Simulation summary

formula; space group; system; theory; result; measured
trigonal GeSi6C; P3m1; +1.5% biaxial strain in the (0001) plane, other dimensions held; GFN1-xTB (tight binding); calculated minimum direct energy gap 0.329 eV; -
trigonal RhLiNa2H6; P-3m1; -1.6% biaxial strain in the (0001) plane; hybrid DFT (HSE06); "calculated minimum direct energy gap 4.159 eV; strain energy per atom 1.205 meV atom⁻¹; avg. in-plane stress (+ = tension) -1.074 GPa"; -
cubic AlN; Fm-3m; -1% biaxial strain in the (110) plane; QSGW; calculated minimum direct energy gap 8.749 eV; AlN (F-43m): smallest direct gap = 5.93 eV (film, spectroscopic ellipsometry)
HfZrGe2O8; I-4m2; -3% biaxial strain in the (100) plane; hybrid DFT (HSE06); calculated minimum direct energy gap 6.757 eV; -